Simulation summary

Crystal  Space group  System  Functional  Remark  Result  lab value
Ta2Se(001)  P4/nmm  -  r²SCAN+rVV10  -  surface energy σ 0.27 J/m2  -
Be2Si2C3  P42/nmc  -  HSE06  -  computed band-gap energy 1.60 eV  -
V4MoC4  P21/c  dilute O solute  r2SCAN  -  solution energy of O on the C site -2.23 eV; heat of solution of oxygen on the carbon sublattice at the solubility limit 1.52 eV; relaxation volume of O on the C site 0.0 Å³  -
Gd12Al12O35  Pm  -  r2SCAN  -  bulk elastic modulus 196 GPa  -
K5Ba3Bi4Hf4O24  P-42m  -  r2SCAN  -  mean atomic volume 14.5 Å^3/atom  -
RhGe16F31  P1  -  r²SCAN+D4  -  net magnetic moment μ 0.00 Bohr magnetons per atom  -
Mg8TiMo15O32  C2/m  -  r²SCAN+U  -  volumetric mass density 5.40 g cm⁻³; energy relative to competing phases 12 meV per atom  -
NaBiSe2  Fd-3m  -  r²SCAN+rVV10  -  volumetric mass density 6.16 g cm⁻³; energy relative to competing phases -76 meV per atom; crystal binding energy relative to isolated atoms 3.12 eV/atom  NaBiSe2 (NaCl type, disordered cations, Fm-3m): density = 6.4 g/cm³ (powder, pycnometer)
BeSnN2  P3m1  -  r²SCAN+rVV10  -  enthalpy of formation -0.31 eV/atom  -
Nb3Al2C2  P6_3/mmc  -  r2SCAN  -  enthalpy of formation -0.50 eV/atom  -
EuCo5  Cmcm  -  r2SCAN  -  rigidity modulus 43 GPa; Young's modulus 114 GPa  -
Cs6Pb5InBr18  P2_1  -  r²SCAN+rVV10  -  enthalpy of formation -1.45 eV/atom  -
Sr23LaPaTe7O48  P-1  -  r²SCANh  -  volumetric mass density 5.60 g cm⁻³; energy relative to competing phases 15 meV per atom  -
calcium vanadate apatite Ca5V3O12(OH)  P6_3  -  r²SCAN+U  -  enthalpy of formation -2.95 eV/atom  -
CaMgBe2Te4  I-4  -  r²SCAN+rVV10  -  net magnetic moment μ 0.00 Bohr magnetons per atom  -
La2Mg3Si3O12  I4_1/acd  -  a calculation of Ce³⁺'s light (r²SCAN+U ΔSCF and a learned potential's force constants)  in a strongly distorted host  Ce³⁺ emission bandwidth at 300 K (each of the two bands) 268 meV  -
In4Sb3As  P-43m  -  r²SCAN+rVV10  -  elongation of the equilibrium morphology 1; Wulff shape flatness 1; weighted surface energy γ̄ (Wulff shape) 0.58 J/m2; ΔE_f (5 nm particle) -0.072 eV/atom; particle sphericity from the Wulff construction 0.93  -
Zr4CN  I4_1md  -  HSE06  -  computed band-gap energy 0.00 eV  -
Mn4Co3  R-3  -  r2SCAN  -  bulk elastic modulus 170 GPa  -
Gd7TiTa8O32  C2  -  r2SCAN  -  bulk elastic modulus 144 GPa  -
Ca6GeO8(100)  Fm-3m  -  r2SCAN  -  surface energy σ 0.68 J/m2  -
La2TiN3(010)  C2/c  -  r2SCAN  -  work function 2.26 eV  -
cubic perovskite BaNbO3  Pm-3m  (210) surface  r²SCAN+rVV10  -  work function 2.19 eV  -
MoB4(10-12)  P6_3/mmc  -  r²SCAN+rVV10  -  surface energy σ 3.57 J/m2  -
Ba8BiZn4W3O24  Pm-3m  -  r2SCAN  -  mean atomic volume 13.7 Å^3/atom  -
B4As3P  Pmn2_1  -  r²SCAN+rVV10  -  enthalpy of formation -0.20 eV/atom  -
MgPtAl2O6  P-1  -  r2SCAN  -  bulk elastic modulus 218 GPa  -
LiSrGaN2  C2/m  -  an estimate of Ce³⁺'s light (r²SCAN+U ΔSCF and a learned potential's force constants)  -  estimated Stokes shift for trivalent cerium 0.21 eV; estimated FWHM of each of the two Ce³⁺ emission bands at 300 K 186 meV  -
Cd7PdCl12F6  P312  -  HSE06+D3  -  enthalpy of formation -1.48 eV/atom  -
Ni2GeSi  P21/c  -  r2SCAN  -  volumetric mass density 7.18 g cm⁻³; energy relative to competing phases 31 meV per atom; crystal binding energy relative to isolated atoms 4.83 eV/atom; Fermi-level density of states 0.27 per eV per atom  -
FrRbS(100)  Pnma  -  r²SCAN+rVV10  -  CBM depth below vacuum (semi-local functional) 0.24 eV; semilocal IP 2.60 eV  -
LaLuO3  Pnma  -  HSE06  -  computed band-gap energy 6.36 eV  optical gap = 5.6 eV (at an unstated temperature, on a single crystal)